First-principles data

* ordered ZnSe0.5Te0.5 (R3m): DFT-PBEsol (remark: without LO-TO splitting) maximum zone-center phonon frequency (no LO-TO splitting) 212 1/cm
* wurtzite AlAs (P63mc): PET-MAD-S 1.6+D3(BJ) (machine-learned potential) volume 22.6 Å³ per atom; vs observed: AlAs (F-43m): volume 22.67 Å³/atom (diffraction)
* ZrTaGe2 (Pmm2), under uniaxial strain of -2.4% in the [010] direction: PET-OMAD-S (machine-learned potential) (remark: doubtful: it relaxed to a cell whose proportions differ from the given one's by over 8%) ΔE vs. the undeformed cell 1.033 meV/atom, uniaxial stress (tension positive) -1.474 GPa
* IrCuAl2 (P4/mmm), (100)-plane biaxial strain: -1%: DFT-PBE wavenumber of the lowest-lying optical phonon at the Brillouin zone centre (negative if imaginary) 116.9 1/cm